Computed values

1. BaCaZr2O6 (P4/mmm, no. 123): r²SCAN enthalpy of formation -3.50 eV atom⁻¹
2. wurtzite InP (P63mc, no. 186), +4.5% shear strain between [11-20] and [1-100]: GW (G₀W₀@LDA) computed min. direct gap 0.890 eV [observed: InP (P63mc): band gap 1.42 eV (nanostructure, 300 K, photoluminescence)]
3. Cd5S3SeTe (R3m, no. 160): PBEsol enthalpy of formation -0.53 eV atom⁻¹
4. Zr2SSe3 (P3m1): GFN1-xTB (tight binding) (remark: doubtful: it relaxed to a cell whose proportions differ from the given one's by over 8%) bulk elastic modulus 48 GPa
5. VCo4Ge2 (P42/mnm, no. 136): PBE magnetization M 0.94 μ_B/atom
6. CaCN2 (R-3m, no. 166), +1.5% shear strain between [0001] and [1-100]: LDA harmonic mean of the directional hole effective masses 0.744 m₀, energy difference ΔE with respect to the unstrained lattice -0.007 meV per atom, shearing stress -0.016 GPa
7. SnGeSi6 (Amm2, no. 38), -0.8% uniaxial strain along [010]: r²SCAN maximum first-shell bond length around tin 2.530 Å, ⟨ε_⊥⟩ 0.164 %
8. Na4VNi3O8 (R-3m, no. 166): PBE+U unit-cell parameter a 6.244 Å, lattice parameter c 14.90 Å
9. HfZrTi2O8 (Pm, no. 6), +1.5% shear strain between [100] and [010]: PBE computed band gap 3.37 eV
10. TaNiGe2Si2 (F222, no. 22): PBE crystal density 8.150 g/cm^3, mean nearest-neighbour distance 2.700 Å, unit-cell parameter a 4.718 Å, lattice constant b 8.166 Å, lattice parameter c 9.331 Å, mean bond length between the Ta site and its 10 nearest neighbours 2.715 Å
11. Zn3As2 (Pn-3m), at 1.5 GPa: PBE (remark: doubtful) density of states within about 0.2 eV of the Fermi energy 0.159 states/eV per atom
12. Pb2HfTiO6 (P4mm, no. 99): LDA+U harmonic mean of the directional hole effective masses 0.486 m₀
13. GeV2Te4 (I-4m2, no. 119): PBE density of states within about 0.2 eV of the Fermi energy 0.582 states/eV per atom, spin polarisation near the Fermi level 93.13 %, max. atomic spin moment m_s 2.624 Bohr magnetons
14. Ag3Zn3Pb2 (Pmm2, no. 25): r²SCAN enthalpy of formation 0.10 eV atom⁻¹
15. YAu4In (F-43m, no. 216): RPBE enthalpy of formation -0.43 eV atom⁻¹
16. PbHgTe2 (P3m1, no. 156): r²SCAN unit-cell parameter a 4.624 Å, lattice parameter c 8.908 Å, crystal density 6.675 g/cm^3, mean nearest-neighbour distance 2.919 Å
17. MgHgZnTe3 (C222, no. 21): SevenNet-l3i5+D3(BJ) (machine-learned potential) VRH shear modulus G 13.41 GPa, E_VRH 36.30 GPa, maximum phonon frequency at Γ (simulation cell) 260.2 1/cm, energy relative to the ordered Imm2 structure 0.927 meV per atom
18. L10 VIr (P4/mmm), +1.5% biaxial strain in the (001) plane: PBEsol (remark: without LO-TO splitting) top zone-centre optical mode 237 1/cm
19. cubic BAs: revPBE+SOC computed min. direct gap 3.079 eV [observed: smallest direct gap 4.12 eV (zinc blende, 300 K, spectroscopic ellipsometry)]
20. simple cubic Bi (Pm-3m, no. 221): WC atomic volume 33.4 Å³/atom [observed: Bi (R-3m): volume 34.99 Å³/atom (4 K, diffraction)]
21. WTi3Si4 (Pmm2), at 4 GPa: PET-OMat-S (machine-learned potential) atomic volume 14.5 Å³/atom
22. Sn2GeSiO8 (Pmmm), +3% shear strain between [010] and [100]: PBEsol mean nearest-neighbour distance 1.903 Å, shortest O–neighbor distance in the first coordination shell 1.812 Å, maximum first-shell bond length around oxygen 2.064 Å
23. K2NiF4-type Sr2ZrO4, +1% uniaxial strain along [110]: SevenNet-l3i5 (machine-learned potential) energy difference ΔE with respect to the unstrained lattice 0.707 meV per atom, uniaxial stress (tension positive) 1.419 GPa
24. Au3Cu3Sn5Bi (P3m1, no. 156), +0.8% biaxial strain in the (0001) plane: LDA density of states within about 0.4 eV of the Fermi energy 0.364 states/eV per atom
25. CuInSe2 (Pmn21), -1% biaxial strain in the (010) plane: PBE maximum first-shell bond length around selenium 2.710 Å, ε_zz (z normal to the (010) plane) 0.839 %
26. C2Ge5Si5 (P3m1, no. 156): GFN1-xTB (tight binding) (remark: without LO-TO splitting) top zone-centre optical mode 715 1/cm
27. Ba2TiSnO6 (Amm2, no. 38), +1.6% uniaxial strain along [100]: GLLB-SC (remark: doubtful) harmonic mean of the directional hole effective masses 1.337 m₀
28. BN, sheet: PBE unit-cell parameter a 2.509 Å, mean nearest-neighbour distance 1.449 Å, vertical height h between the lowest and highest atoms 0.000 Å
29. AlVO2Se2 (P-6m2, no. 187), at 2 GPa: PBE+D3(BJ) (V − V_0)/V_0 -3.035 %
30. LiMn3Fe4O12 (Im-3): PBE+U max. atomic spin moment m_s 4.160 Bohr magnetons
31. CoNiB2 (P21/m), -1.6% uniaxial strain along [001]: PBEsol maximum first-shell bond length around nickel 2.165 Å, ⟨ε_⊥⟩ 0.487 %
32. LiMg14Sn (Amm2, no. 38): PBEsol enthalpy of formation -0.05 eV atom⁻¹